According to r²SCAN+rVV10, Sn$_4$Te$_4$SeS in P2/m has a volume of 29 Å³ per atom.
At the PBEsol0 level, ZnCd$_4$MgO$_6$ in Pm shows a volume of 17 Å³ per atom.
According to GAM, SnIn$_5$Sb$_3$Te in P1 has a volume of 40 Å³ per atom.
At the r²SCAN+D4 level, Zn$_3$BeSe$_4$ in P$\bar{4}$3m shows a volume of 21 Å³ per atom.
At the EAM (force field) level, Fe$_5$W$_3$ in P4/mmm (at 1.5 GPa) shows a volume of 13 Å³ per atom.
At the PET-OMAD-S (machine-learned potential) level, AgScTe$_2$ in P$\bar{4}$2$_1$m shows a volume of 25 Å³ per atom.
According to hybrid DFT (HSE06), ZnCd$_3$S$_2$Te$_2$ in P3m1 (at 6 GPa) has a volume of 26 Å³ per atom.
At the PET-MAD-S 1.6 (machine-learned potential) level, Zn$_2$CdMgBa$_2$Se$_6$ in C2/m (+0.8% biaxial strain in the (010) plane) shows a volume of 26 Å³ per atom.
According to r²SCAN+D3(BJ), Ta$_3$ZrSi$_4$Te$_4$ in I4mm (-1.2% biaxial strain in the (001) plane) has a volume of 21 Å³ per atom.
At the BEEF-vdW level, C2HgN2S2 in P21/c shows a volume of 23 Å³ per atom. Measurements on C2HgN2S2 (C2/m) find a volume of 20.12 Å³/atom (diffraction).
At the DFT (r2SCAN) level, FrNa2AsS4 in I-42m (+1.5% biaxial strain in the (100) plane) shows a volume of 30 Å³ per atom.
According to DFT (PBEsol), Li$_2$NaKS$_2$ in P4mm has a volume of 19 Å³ per atom.